First-principles data

formula & symmetry & theory & compression modulus [GPa] & lab value \\
\hline
YFe3Si2 & P6/mmm & r2SCAN meta-GGA & 139 & - \\
Rb$_{3}$KB$_{4}$F$_{16}$ & P2$_{1}$/m, monoclinic & r2SCAN meta-GGA & 21 & - \\
BCrO₅V & C2/c & r2SCAN meta-GGA & 240 & - \\
AlGeO3 & P-31m & r2SCAN meta-GGA & 146 & - \\
SnGaO$_{2}$ & R$\bar{3}$m, rhombohedral & r2SCAN meta-GGA & 147 & - \\
K2ScIO6 & Fm-3m & r2SCAN meta-GGA & 139 & - \\
VLi$_{2}$N$_{2}$ & P4$_{2}$/nmc, tetragonal & r2SCAN meta-GGA & 114 & - \\
In$_{5}$Tl$_{6}$AuCs$_{8}$ & R$\bar{3}$, rhombohedral & r²SCAN+rVV10 & 13 & - \\
Al$_{6}$CuPd$_{3}$Fe$_{2}$ & P4/mmm, tetragonal & r2SCAN meta-GGA & 151 & - \\
CoKO$_{2}$ & I$\bar{4}$2d, tetragonal & r2SCAN meta-GGA & 62 & - \\
ZnIrRh$_{2}$MgY & Cm, monoclinic & r2SCAN meta-GGA & 153 & - \\
Zr$_{3}$N & P$\bar{3}$1m, trigonal & r2SCAN meta-GGA & 129 & - \\
Y2MgS4 & I-4m2 & r²SCAN+rVV10 & 81 & - \\
ZrNH & P$\bar{6}$2m, hexagonal & r2SCAN meta-GGA & 238 & - \\
K$_{3}$NaSeSCO$_{3}$ & P3, trigonal & r2SCAN meta-GGA & 21 & - \\
SrNi5 & Pnma & r2SCAN meta-GGA & 109 & - \\
CrB2 & P63/mmc & r2SCAN meta-GGA & 243 & CrB2 (P6/mmm): bulk modulus = 240.2 GPa (single crystal, 300 K, rectangular parallelepiped resonance) \\
CeICl & P63mc & r²SCAN+U & 13 & - \\
ZrP$_{2}$S$_{6}$ & P4$_{2}$/m, tetragonal & r2SCAN meta-GGA & 25 & - \\
Be$_{2}$PdSc & Fm$\bar{3}$m, cubic & r2SCAN meta-GGA & 130 & - \\
Re$_{2}$W$_{3}$B$_{4}$C$_{3}$ & R3m, rhombohedral & r2SCAN meta-GGA & 376 & - \\
Ta$_{2}$B$_{2}$C & P$\bar{6}$m2, hexagonal & r2SCAN meta-GGA & 323 & - \\
Th3SeS2 & P-6m2 & r2SCAN meta-GGA & 95 & - \\
MnNb & Pm$\bar{3}$m, cubic & r2SCAN meta-GGA & 232 & - \\